Simulation summary

compound	space group	system	measured	functional	remark	result
rhombohedral Ag2Cu2Al	R3m	-1.6% (0001) biaxial strain	-	PBEsol	-	strain along the (0001) plane normal 1.310 %
orthorhombic hafnia	Pca21	uniaxial ε_[100] = +3%, ε_⊥ = 0	-	PBE	doubtful	electron effective mass 1.59 m₀
rhombohedral ordered ZnS0.5Se0.5	R-3m	-	-	PBEsol	-	V/N 17.1 Å3/atom
monoclinic CaMgH4	P21/m	biaxially strained by -2.25% in the (010) plane, cell otherwise fixed	-	PBE	without LO-TO splitting	ω_max(Γ) 1422 1/cm
cubic RbLi2Sb	Fm-3m	-	-	SCAN	-	formation enthalpy -0.50 eV/atom
Ru4GeSi3	R3	+2% biaxial strain in the (0001) plane, other dimensions held	-	PBEsol	-	mean nearest-neighbor separation 2.412 angstrom; minimum first-shell distance around Si 2.409 angstrom; largest Si–ligand distance in the first coordination shell 3.003 angstrom
rutile tin dioxide	-	-2% axial strain in the [001] direction	unstrained SnO2 (P42/mnm): highest zone-centre phonon = 781 cm⁻¹ (Raman)	PET-OMat-S (machine-learned potential)	without LO-TO splitting	ω_max(Γ) 710 1/cm
hexagonal TaWNi6	P-6m2	-	-	revPBE	-	DOS within ~0.2 eV of E_F 0.581 states/eV per atom